Calculated properties

Within PBEsol+DMFT, ZrTi2Co6Ge3 (space group Immm) is found to have a max. long-lived d moment (PM state) of 0.521 Bohr magnetons, a largest unscreened (instantaneous) d-shell local moment of 1.571 Bohr magnetons and a quasiparticle mass enhancement of 1.931.
Within HISS, ordered Nb0.5Ta0.5Al3 (space group P4/mmm) (remark: doubtful: the average over energy may be far from the value at the Fermi level itself, and can even change the other way) is found to have an average DOS within approximately ±0.2 eV of the Fermi level of 0.080 states/eV per atom.
Rb2AcBiS4 (space group P2/m) (pressure: 2 GPa) was studied in PBEsol (remark: without LO-TO splitting), where its highest-frequency Γ mode without LO–TO splitting equals 262 cm^-1.
Within MS1, MnC2N2S2 (space group P-1) (remark: doubtful: it includes the strain energy of another functional's geometry) is found to have an E_form of -0.01 eV/atom.
Ga2In4N3As3 (space group Pmm2) was studied in HSE06, where its lowest zone-center optical phonon frequency (negative if imaginary) equals 45.01 cm^-1.
Ge3N4 (space group P31c) was studied in PBEsol0, where its calculated band gap E_g equals 4.53 eV.
ordered Cd0.2Zn0.8Se0.2Te0.8 (space group R3m) was studied in Stillinger-Weber (force field), where its average volume per atom equals 28.2 Å³/atom.
HgSc4As4Se (space group R3m) was studied in r²SCAN, where its E_form equals -0.97 eV/atom.
Ba2SrAs2 (space group P-3m1) (+1.5% biaxial strain in the (0001) plane) was studied in HSE06, where its unit-cell edge length a equals 5.535 Å, its lattice parameter c equals 6.982 Å, its density equals 4.590 g cm⁻³, its mean nearest-neighbour distance equals 3.310 Å, its shortest center-to-vertex distance in the As coordination polyhedron equals 3.260 Å and its longest As bond length in the first coordination shell equals 3.535 Å.
Within r²SCAN, ilmenite-type MgGeO3 (space group R-3) (uniaxial [0001] strain of -1%) is found to have an average volume per atom of 9.6 Å³/atom. In the lab, unstrained MgGeO3 (R-3) shows a volume of 9.67 Å³/atom (diffraction).
B4NPAs2 (space group P-4m2) was studied in TASK, where its calculated E_g^dir equals 0.861 eV.
ordered Sr0.5Ca0.5I2 (space group P2/m) (+1% biaxial strain parallel to (100)) was studied in HSE06+D3, where its average volume per atom equals 45.2 Å³/atom.